Calculated properties

| formula | space group | case | functional | result | measured |
|---|---|---|---|---|---|
| Al2GaBAs4 | P-42m | -1.2% (001) biaxial strain | PBEsol | unit-cell edge length a 5.378 angstrom; c-axis length 5.540 angstrom; ρ 4.499 g/cc; ⟨dNN⟩ 2.248 angstrom; shortest B nearest-neighbour distance 2.138 angstrom; longest B–X distance (X = first-shell neighbor) 2.138 angstrom | - |
| YAl3Ga2N6 | P3m1 | -3.6% biaxial strain in the (0001) plane | PBEsol | unit-cell edge length a 2.903 angstrom; c-axis length 14.91 angstrom; ρ 6.001 g/cc; ⟨dNN⟩ 2.059 angstrom; shortest Y nearest-neighbour distance 2.276 angstrom; longest Y–X distance (X = first-shell neighbor) 2.278 angstrom | - |
| Mo4S5SeTe2 | Cm | +0.75% (100) biaxial strain | rev-vdW-DF2 | unit-cell edge length a 26.67 angstrom; cell length b 3.303 angstrom; c-axis length 5.687 angstrom; ρ 5.940 g/cc; ⟨dNN⟩ 2.477 angstrom; shortest Mo nearest-neighbour distance 2.394 angstrom | - |
| ZrSi5N8 | I-4 | - | PBEsol | unit-cell edge length a 6.688 angstrom; c-axis length 6.592 angstrom; ρ 3.872 g/cc; ⟨dNN⟩ 1.759 angstrom | - |
| KVSe2 | R3m | - | PBEsol | unit-cell edge length a 3.777 angstrom; c-axis length 22.23 angstrom; ρ 4.500 g/cc; ⟨dNN⟩ 2.720 angstrom | - |
| Ta3AlC2 MAX phase | - | uniaxial strain ∥ [0001]: -2.25% | r2SCAN | unit-cell edge length a 3.107 angstrom; c-axis length 18.78 angstrom; ρ 12.56 g/cc; ⟨dNN⟩ 2.292 angstrom; shortest Al nearest-neighbour distance 2.804 angstrom; longest Al–X distance (X = first-shell neighbor) 3.107 angstrom | unstrained Ta3AlC2 (P63/mmc): a = 3.1, c = 19.2 Å (293 K, diffraction), density = 12.2 g/cm³ (theoretical density from lattice parameters) |
| In3GaP2As2 | Amm2 | at 2 GPa | PBEsol | unit-cell edge length a 4.120 angstrom; cell length b 8.216 angstrom; c-axis length 11.65 angstrom; ρ 5.273 g/cc; ⟨dNN⟩ 2.470 angstrom; shortest P nearest-neighbour distance 2.380 angstrom | - |
| Mg4VN4 | P-43m | - | PBEsol | unit-cell edge length a 4.777 angstrom; ρ 3.111 g/cc; ⟨dNN⟩ 2.044 angstrom | - |
| MgCd2ZnTe4 | Cm | uniaxial strain ∥ [001]: +0.5% | PBE | unit-cell edge length a 15.17 angstrom; cell length b 4.573 angstrom; c-axis length 7.991 angstrom; ρ 5.017 g/cc; ⟨dNN⟩ 2.763 angstrom; shortest Zn nearest-neighbour distance 2.682 angstrom | - |
| RbMnV2O7 | P2/c | - | PBE+U | unit-cell edge length a 8.477 angstrom; cell length b 5.089 angstrom; c-axis length 7.001 angstrom; angle β between the conventional lattice vectors a and c 100.7 deg | - |
| W2MoSi6 | C2/m | uniaxial strain ∥ [001]: -1.2% | PBE | unit-cell edge length a 8.500 angstrom; cell length b 3.237 angstrom; c-axis length 9.561 angstrom; ρ 8.608 g/cc; ⟨dNN⟩ 2.609 angstrom; shortest W nearest-neighbour distance 2.618 angstrom | - |
| Sr2TiCrO6 | P4/mmm | -2.25% biaxial strain in the (001) plane | PBE | unit-cell edge length a 3.803 angstrom; c-axis length 7.941 angstrom; ρ 5.366 g/cc; ⟨dNN⟩ 2.070 angstrom; shortest Cr nearest-neighbour distance 1.901 angstrom; longest Cr–X distance (X = first-shell neighbor) 1.958 angstrom | - |
| Ba2TiSnO6 | Pmm2 | -1% biaxial strain in the (001) plane | PBE | unit-cell edge length a 4.060 angstrom; cell length b 8.066 angstrom; c-axis length 4.216 angstrom; ρ 6.463 g/cc; ⟨dNN⟩ 2.141 angstrom; shortest Ba nearest-neighbour distance 2.827 angstrom | - |
| WSTe | Cm | uniaxial strain ∥ [100]: -2.4% | PBE+D3(BJ) | unit-cell edge length a 13.24 angstrom; cell length b 3.342 angstrom; c-axis length 10.22 angstrom; ρ 9.035 g/cc; ⟨dNN⟩ 2.500 angstrom; shortest S nearest-neighbour distance 2.390 angstrom | - |
| Ba3ZrTi2O9 | Cmmm | uniaxial strain ∥ [100]: +0.8% | PBE | unit-cell edge length a 5.835 angstrom; cell length b 17.34 angstrom; c-axis length 4.114 angstrom; ρ 5.929 g/cc; ⟨dNN⟩ 2.180 angstrom; shortest O nearest-neighbour distance 1.984 angstrom | - |
| SrCrSbO4 | Pnma | - | PBE+U | unit-cell edge length a 7.201 angstrom; cell length b 6.376 angstrom; c-axis length 10.45 angstrom | - |